Simulation summary

Within GGA-PBEsol, ordered In0.5Ga0.5N (space group Cm) (-3% uniaxial deformation along [001]) is found to have a cell length a of 5.867 angstrom, a cell length b of 10.15 angstrom, a unit-cell parameter c of 5.267 angstrom, a density ρ of 6.749 g/cm3, an avg. NN distance r_NN of 1.986 angstrom and a minimum distance from N to its nearest neighbors of 1.920 angstrom.
Tl9Sb2AsS9 (space group P3m1) was studied in GGA-PBE, where its cell length a equals 9.831 angstrom, its unit-cell parameter c equals 7.551 angstrom, its density ρ equals 6.428 g/cm3, its avg. NN distance r_NN equals 2.683 angstrom, its minimum distance from As to its nearest neighbors equals 2.288 angstrom and its longest As–X distance (X = first-shell neighbor) equals 2.288 angstrom.
Hf4SSe6Te (space group P3m1) (-1.5% uniaxial strain along [1-100]) was studied in PBE+D3(BJ), where its cell length a equals 3.671 angstrom, its unit-cell parameter c equals 24.57 angstrom, its density ρ equals 7.734 g/cm3, its avg. NN distance r_NN equals 2.649 angstrom, its minimum distance from Se to its nearest neighbors equals 2.632 angstrom and its longest Se–X distance (X = first-shell neighbor) equals 2.682 angstrom.
MnS (space group Cmc2_1) (+0.75% uniaxial deformation along [100]) was studied in GGA-PBEsol, where its cell length a equals 3.848 angstrom, its cell length b equals 6.384 angstrom, its unit-cell parameter c equals 6.326 angstrom, its density ρ equals 3.718 g/cm3, its avg. NN distance r_NN equals 2.318 angstrom and its minimum distance from S to its nearest neighbors equals 2.318 angstrom. When unstrained MnS (Fm-3m) is measured, the density is 4 g/cm³ (green form).
Within GGA-PBE, MnFe3Co2Ni2 (space group Fmmm) (biaxially strained by -1% in the (001) plane) is found to have a cell length a of 6.103 angstrom, a cell length b of 7.696 angstrom, a unit-cell parameter c of 7.904 angstrom, a density ρ of 8.189 g/cm3, an avg. NN distance r_NN of 2.456 angstrom and a minimum distance from Ni to its nearest neighbors of 2.456 angstrom.
orthorhombic tridymite (SiO2) (space group C222_1) (biaxially strained by -1% in the (001) plane) was studied in GGA-PBE, where its cell length a equals 4.993 angstrom, its cell length b equals 8.808 angstrom, its unit-cell parameter c equals 8.396 angstrom, its density ρ equals 2.162 g/cm3, its avg. NN distance r_NN equals 1.620 angstrom and its minimum distance from Si to its nearest neighbors equals 1.615 angstrom. Experimentally, SiO2 (C2221) has a = 5.034, b = 8.755, c = 8.212 Å (diffraction, on the paper's own axes). Experimentally, unstrained SiO2 (α-tridymite, C2221) has a density of 2.26 g/cm³.
CoNiSi4 (space group R-3m) was studied in r²SCAN, where its cell length a equals 3.767 angstrom, its unit-cell parameter c equals 18.50 angstrom, its density ρ equals 5.038 g/cm3, its avg. NN distance r_NN equals 2.290 angstrom, its minimum distance from Ni to its nearest neighbors equals 2.320 angstrom and its longest Ni–X distance (X = first-shell neighbor) equals 2.345 angstrom.
Within r²SCAN, Ti4Nb2C3N3 (space group Pm) (biaxially strained by +1.6% in the (001) plane) is found to have a cell length a of 5.412 angstrom, a cell length b of 3.113 angstrom, a unit-cell parameter c of 7.465 angstrom, a density ρ of 6.012 g/cm3, an avg. NN distance r_NN of 2.161 angstrom and a minimum distance from C to its nearest neighbors of 2.131 angstrom.